Formula  Symmetry  Case  experiment  Method  Remark  Result
NbMoN  P4/nmm  +1% biaxial strain parallel to (001)  -  BLYP  -  electronic DOS in a window of about ±0.2 eV centered on the Fermi energy 0.363 states/eV per atom; total energy per atom referenced to zero strain 4.682 meV/atom; direction-averaged in-plane stress σ_ip (positive for tension) 5.264 GPa
TiMo2Ga9  Fmmm  on the lattice of TiMo2Al9  -  PBEsol  -  lowest optical-branch frequency at the BZ center (negative for an imaginary mode) 28.66 1/cm
SrSnHgO2Cl2  Cm  -  -  MACE-MPA-0 (machine-learned potential)  without LO-TO splitting  top zone-centre optical mode 515 1/cm
CaSiN2  I-42d  -  -  PET-OMAD-S (machine-learned potential)  -  compression modulus 138 GPa
Fe3GaSn2  P6/mmm  -  -  HSE06  -  E_f 0.00 eV atom⁻¹
InGaB3Sb5  Cm  -  -  r2SCAN  -  E_f 0.26 eV atom⁻¹
KCdPO4  I-4  -  -  r2SCAN  -  lowest optical-branch frequency at the BZ center (negative for an imaginary mode) 36.38 1/cm; average ε_∞ 2.379; zero-frequency electronic refractive index (directional average) 1.542; n_e − n_o -0.011
ordered Mg0.5Zn0.5O  I4_1/amd  -1.5% biaxial strain parallel to (001)  Mg0.5Zn0.5O (alloy, P63mc): band gap 4.5 eV (film)  MGGAC  -  calculated E_gap 2.77 eV
ordered CuGa0.5Al0.5Se2  I-4  -  -  r2SCAN+D3(BJ)  -  volume per atom 21.4 Å³/atom
rhombohedral BaTiO3  R3m  +1% [11-20] uniaxial strain  unstrained BaTiO3 (P4mm): smallest direct gap 3.05 eV (298 K, optical absorption)  vdW-DF3-opt2  -  calculated E_g^dir 2.661 eV
SnGe2C5  R3m  -  -  PBEsol  -  electronic DOS in a window of about ±0.2 eV centered on the Fermi energy 0.103 states/eV per atom
Ta5Nb3Pt4  I4mm  -  -  mBEEF  -  volume per atom 16.6 Å³/atom
WC-type MoP  -  biaxially strained by +1.5% in the (0001) plane, cell otherwise fixed  -  HSE06  -  electronic DOS in a window of about ±0.2 eV centered on the Fermi energy 0.313 states/eV per atom; mean Fermi speed 7.386 10⁵ m/s; total energy per atom referenced to zero strain 10.34 meV/atom; direction-averaged in-plane stress σ_ip (positive for tension) 7.503 GPa
CaAl3  Fm-3m  -  -  HSE06  doubtful: it includes the strain energy of another functional's geometry  E_f 0.04 eV atom⁻¹
IrCu2Al  F-43m  -  -  r2SCAN  -  lowest optical-branch frequency at the BZ center (negative for an imaginary mode) 147.2 1/cm
MgZn2S2Se  Imm2  -  -  SCAN+rVV10  -  E_f -1.12 eV atom⁻¹
WIn2AsO8  Cmmm  -  -  r2SCAN  -  E_f -1.77 eV atom⁻¹
TiZr2N3  P6_3/mmc  -  -  PET-OMAD-S (machine-learned potential)  -  volume per atom 13.0 Å³/atom
ordered Rb1.25Na0.75S  Pm  -  -  r2SCAN  -  density 2.820 g/cm3; ⟨d_NN⟩ 2.998 angstrom; a 7.927 angstrom; lattice parameter b 4.885 angstrom; lattice parameter c 9.550 angstrom; conventional unit cell angle β 96.08 °
Nb5Cr  Cmmm  at 20 GPa  -  HSE06  -  calculated E_gap 0.00 eV
full-Heusler ScCo2Sn  -  pressure: 10 GPa  -  HSE06  -  calculated E_gap 0.00 eV
Mo5Al  Cmmm  -  -  PBEsol  -  compression modulus 244 GPa
V3Zn6Al2Ga  C2/m  at 2 GPa  -  PET-OMAD-S (machine-learned potential)  without LO-TO splitting  top zone-centre optical mode 353 1/cm
SeAt  P-1  -  -  HISS+SOC  -  calculated E_gap 1.69 eV
ordered In0.25Al0.75Se  P6_3mc  pressure: 4.5 GPa  -  r2SCAN+D3(BJ)  -  a 3.713 angstrom; lattice parameter c 31.27 angstrom; density 4.551 g/cm3; ⟨d_NN⟩ 2.457 angstrom; minimum first-shell distance around Al 2.416 angstrom; d_max from Al to its first coordination shell 2.606 angstrom
ordered Ca2AuAs0.5P0.5  P2/m  -  -  r2SCAN  -  E_f -1.05 eV atom⁻¹
Sn6STe5  P-3m1  pressure: 3 GPa  -  SG4  -  volume per atom 27.7 Å³/atom
Sr3YAl8  P3m1  fixed Ca3YAl8 cell  -  r2SCAN  -  electronic DOS in a window of about ±0.4 eV centered on the Fermi energy 0.493 states/eV per atom
ordered Cd0.25Mg0.25Zn0.5Te  I-4  -  -  HSE06  -  calculated E_gap 2.25 eV
4H-Ge  P6_3/mmc  -  Ge (Fd-3m): volume 22.64 Å³/atom (298 K, diffraction)  r2SCAN  -  volume per atom 22.8 Å³/atom
ordered In0.5Al0.5P0.75Sb0.25  Pmm2  -  -  HSE06  -  calculated E_g^dir 1.087 eV
ordered In0.25Al0.75P  R3m  -  -  LDA  -  calculated E_gap 1.07 eV